Computed values

compound  space group  lab value  functional  remark  mean atomic volume [Å3/atom]
Bi2Mo3O12  P21/c  volume 14.13 Å³/atom (296 K, diffraction)  RPBE  it relaxed far from the starting structure  19.1
CaAl2Si2O7(OH)2·H2O  Cmcm  volume 8.90 Å³/atom (diffraction)  LAK  -  8.9